Lattice constant a, by material and method

TbScGe (I4/mmm). Calculations give 4.186 Å with PBEsol. In the lab it is 4.24 Å (powder X-ray diffraction).

ErPt2 (Fd-3m). Calculations give 7.554 Å with PBEsol, 7.712 Å with RPBE, 7.496 Å with LDA, 7.557 Å with r2SCAN0, 7.591 Å with PBE0, 7.594 Å with HSE06, 7.658 Å with PBE and 7.483 Å with HSE06+D3. Measurements give 7.575 Å (diffraction).

CeCuAl (P-62m). Calculations give 6.833 Å with PBEsol. Experiment gives 7.176 Å.

YNiIn (P-62m). Calculations give 7.434 Å with r2SCAN. Experiment gives 7.486 Å (Fe2P type).

MnAl12 (Im-3). Calculations give 7.421 Å with PBEsol and 7.408 Å with r2SCAN. Measurements give 7.5 Å (1/0 cubic approximant).

PuOCl (P4/nmm). Calculations give 3.926 Å with PBEsol. Measurements give 4.004 Å (PbFCl type), 4.012 Å (tetragonal) and 4 Å (PbFCl type).

Sr2Zn3As2O2 (I4/mmm). Calculations give 4.1 Å with HSE06 and 4.061 Å with PBEsol. In the lab it is 4.095 Å.

beta-WC. Calculations give 4.347 Å with PBEsol, 4.384 Å with PBE and 4.365 Å with r2SCAN. In the lab it is 4.266 Å (γ, cubic B1).

AgAlO2 (R-3m). Calculations give 2.859 Å with r2SCAN, 2.859 Å with PBEsol and 2.831 Å with LDA. Measurements give 2.89 Å (3-layer polytype, powder) and 2.887 Å (3-layer polytype, powder XRD).

Te (P3121). Calculations give 4.603 Å with r2SCAN, 4.52 Å with rVV10, 4.657 Å with HSE06 and 4.569 Å with PBE. In the lab it is 4.451 Å (trigonal chain structure, x-ray diffraction) and 4.45 Å (A8).

K2NiF6 (Fm-3m). Calculations give 8.205 Å with HSE06, 8.273 Å with PBE, 8.063 Å with PBEsol and 8.018 Å with r2SCAN. In the lab it is 8.11 Å (cubic) and 8.124 Å (K2PtCl6 type).

Au8Al3 (R-3c). Calculations give 7.775 Å with r2SCAN. Experiment gives 7.71 Å (hexagonal axes).

Eu2MgSi2O7 (P-421m). Calculations give 8.092 Å with PBE+U and 7.982 Å with PBEsol. Experiment gives 8.014 Å (295 K, powder XRD).

BaFe2Al9 (P6/mmm). Calculations give 7.941 Å with PBEsol, 8.003 Å with PBE and 7.933 Å with r2SCAN. In the lab it is 8.04 Å.

type-IX clathrate Ba6Ge25. Calculations give 14.64 Å with HSE06, 14.34 Å with LDA, 14.79 Å with PBE, 14.63 Å with PBE0, 14.65 Å with r2SCAN, 14.49 Å with PBEsol, 14.62 Å with r2SCANh and 14.56 Å with PBE+D3. In the lab it is 14.563 Å (298 K, XRD).

hexagonal Y2O2S (P-3m1). Calculations give 3.804 Å with PBE, 3.792 Å with r2SCAN and 3.761 Å with PBEsol. In the lab it is 3.79 Å, 3.78 Å (La2O3 type) and 3.784 Å (powder XRD).